First-principles data

With GW (G₀W₀@r²SCAN), we obtain for rutile magnesium difluoride a calculated widest gap near the Fermi level of 11.65 eV and a calculated gap between filled and empty levels of 11.65 eV. When it is measured, the optical gap is 11.8 eV (single crystal).
Calculations on Cd on the Ag site (site 2 of 2) in MgAg6Bi (space group P-6m2) (on 1 of 18 sublattice sites) with r²SCAN-L yield a density of states within about 0.4 eV of the Fermi level of 0.329 states/eV per atom.
Calculations on the (001) surface of avogadrite (potassium borofluoride) (space group Pnma) (10.5 Å thin film) with r²SCAN+rVV10 yield an ionization potential of 9.32 eV.
Calculations on Li substituting for Au in BaAuCu (space group P-6m2) (1 in 8) with hybrid DFT (HSE06) (remark: doubtful: it includes the strain energy of another functional's geometry) yield a substitution energy of 1.33 eV.
Calculations on a (101)-cut slab of ScAgAs2 (film thickness ~11 Å, plane indexed on the ordered lattice, Li replacing the outermost Ag atoms) with DFT (r2SCAN) yield a work function of 3.12 eV.
With HSE12, we obtain for a neutral O vacancy in SrRuTeO6 (space group P312) (27-site supercell) a calculated widest gap near the Fermi level of 2.533 eV, a calculated gap between filled and empty levels of 2.533 eV, a net spin moment of the cell of 6 μB and a largest spin moment on one atom of 1.317 μB.
With hybrid DFT (HSE06), we obtain for a neutral Ti vacancy in TiCu3Al2 (space group P63/mmc) (48-site supercell) a density of states within about 0.4 eV of the Fermi level of 0.360 states/eV per atom.
Calculations on the Ti3Ga2N (001) surface (space group P4132) (6.8 Å thin film) with PET-MAD-S 1.6 (machine-learned potential) yield a surface energy of 2.10 J/m².
With DFT (r2SCAN), we obtain for Au on the Ru site in RuPdGa2 (space group Fm-3m) (on 1 of 8 sublattice sites) a substitution energy of 1.06 eV.
With DFT (r2SCAN), we obtain for a neutral Sr-on-In antisite defect in Sr6ZnIn (space group C2/m) (32-site supercell) a mean outward shift of the defect site's first shell of neighbours of 0.257 Å and a largest shift of a host atom of 0.264 Å.
Calculations on the perite PbBiO2Cl (110) surface (20.4 Å thin film) with HSEsol yield a calculated smallest direct gap of 3.158 eV. Experimentally, PbBiO2Cl (Cmcm) has an optical gap of 2.45 eV (at an unstated temperature, by diffuse reflectance, on a powder).
With DFT (PBEsol), we obtain for Ga2BAs2Sb (space group Imm2) a bulk modulus of 78 GPa.
Calculations on RuBC (space group Amm2) with hybrid DFT (HSE06) yield a bulk modulus of 317 GPa.
Calculations on In on the Ga site (site 1 of 4) in Ga4AlP3As2 (space group R3m) (on 1 of 16 sublattice sites) with DFT (PBEsol) yield a calculated widest gap near the Fermi level of 1.076 eV and a calculated gap between filled and empty levels of 1.076 eV.
With DFT-LDA, we obtain for Cd on the Ge site in orthorhombic magnesium germanium nitride (on 1 of 8 sublattice sites) (remark: doubtful: it includes the strain energy of another functional's geometry) a substitution energy of 5.33 eV.
With DFT (r2SCAN), we obtain for a neutral Cu vacancy (next to 8 Al and 2 Ir) in RuIrCu2Al8 (space group P422) (48-atom supercell, referenced to the pure elements) a formation energy of 1.10 eV.